Simulation summary

Formula & Space group & System & Method & Remark & Energy of formation [eV per atom] & measured \\
\hline
Pb$_2$STe & C2, no. 5 & - & r²SCAN & doubtful: it includes the strain energy of another functional's geometry & -0.56 & - \\
Ni$_2$InSb & P2$_1$, no. 4 & - & LDA & doubtful: it includes the strain energy of another functional's geometry & -0.03 & - \\
cubic potassium metaniobate & - & - & WC & doubtful: it includes the strain energy of another functional's geometry & -2.61 & KNbO3 (orthorhombic perovskite, Amm2): formation enthalpy -1336 kJ/mol (powder, 298 K, oxide melt solution calorimetry with thermochemical cycle) \\
YCo$_2$Si$_2$ & I4/mmm, no. 139 & - & vdW-DF2 & doubtful: it includes the strain energy of another functional's geometry & -0.56 & - \\
Cs2CdSe2O6 & R-3m & - & PBEsol & doubtful: it includes the strain energy of another functional's geometry & -1.34 & - \\
divanadium nitride & P4$_2$/mnm, no. 136 & - & LDA & - & -1.20 & V2N (P-31m): formation enthalpy -264.5 kJ/mol (298 K) \\
2H-SiC & P63mc & started as wurtzite & PBEsol & - & -0.27 & SiC (β, cubic, F-43m): formation enthalpy -65.3 kJ/mol, or -0.338 eV/atom (298 K) \\
Hg$_4$CdTe$_5$ & Imm2, no. 44 & - & MACE-MPA-0+D3(BJ) (machine-learned potential) & - & -0.15 & - \\